Calculated properties

Compound	Space group	Functional	Remark	Mean atomic volume [Å^3/atom]	expt.
Ta2PtPd4	C2/m	PBEsol+SOC	-	15	-
orthorhombic CuAlTe₂ (copper aluminum telluride)	Fdd2	DFT-r2SCAN	-	27	-
LiCaBi	Pnma	DFT-r2SCAN	-	26	-
orthorhombic intermetallic Ti₅ReMo₂	Pmm2	HSEsol	-	16	-
hexagonal intermetallic Ti₃Ni	P6₃/mmc	MEAM (force field)	-	15	-
monoclinic La₂PbI₂ (lanthanum lead iodide)	C2/m	HSE06+D3	-	41	-
orthorhombic intermetallic Hf₂ZrCo	Cmc2₁	HSE12s	-	20	-
cubic Ba₄As₂S	Fd3̄m	PBEsol+D3(BJ)	-	40	-
rhombohedral intermetallic CaLaY₂In₈	R3m	MACE-MPA-0 (machine-learned potential)	-	26	-
monoclinic intermetallic Pd₃In₄	C2/m	PET-OMAD-S (machine-learned potential)	doubtful: it relaxed to a cell whose proportions differ from the given one's by over 8%	20	-
orthorhombic ordered Hf₂.₅Zr₀.₅GaO	Amm2	DFT-PBEsol	-	16	-
monoclinic intermetallic Pd₅Zn	C2/m	DFT-HSE06	-	15	-
orthorhombic ScGe (scandium germanide)	Pnma	DFT-r2SCAN	-	19	-
hexagonal VNi₆Ge₆ (vanadium nickel germanide)	P6/mmm	DFT-r2SCAN	-	13	-
Y4AlSe2	Cmcm	MACE-MPA-0 (machine-learned potential)	-	26	-
trigonal intermetallic Sc₂Pd₃Al	P3̄m1	DFT-r2SCAN	-	17	-
Pb5STe3Se	Imm2	SevenNet-l3i5 (machine-learned potential)	-	33	-
monoclinic intermetallic Pt₂Co₃NiCu₆	Cm	DFT-r2SCAN	-	12	-
orthorhombic Y₂ScN₃ (yttrium scandium nitride)	Immm	r²SCAN+SOC	-	14	-
monoclinic ordered In₀.₅Ga₁.₅NSb	Cm	DFT-PBEsol	-	20	-
tetragonal intermetallic Ca₄PtAu	P4/mmm	vdW-DF-C09	-	29	-
monoclinic Ca₅LaN₄ (calcium lanthanum nitride)	C2/m	MACE-MPA-0 (machine-learned potential)	-	20	-
tetragonal CuAgZnSiS₄	I4̄	PET-MAD-S 1.6+D3(BJ) (machine-learned potential)	-	19	-
orthorhombic TlGaO₂ (thallium gallium oxide)	Ima2	DFT-HSE06	-	16	-
ZnO	Pnma	DFT-HSE06	-	12	ZnO (P63mc): volume 11.90 Å³/atom (298 K, diffraction)
GaNbO4	P2/c	DFT-HSE06	-	11	GaNbO4 (C2): volume 12.59 Å³/atom (diffraction)
orthorhombic intermetallic FeCo₄PtNi₆	Immm	EAM (force field)	-	11	-
triclinic ordered LaIn₀.₇₅Ga₀.₂₅O₃	P1̄	SevenNet-l3i5 (machine-learned potential)	-	14	-
monoclinic BeP₂ (beryllium phosphide)	P2₁/c	PET-OMAD-S (machine-learned potential)	-	16	-
orthorhombic HfCoSi₂ (hafnium cobalt silicide)	Cmcm	DFT-PBEsol	-	14	-
orthorhombic Al₃Ga₃As₂Sb₄	C222	HSE12s	-	22	-
orthorhombic ordered Ge₀.₂₅Si₀.₇₅	Cmme	DFT-PBEsol	-	22	-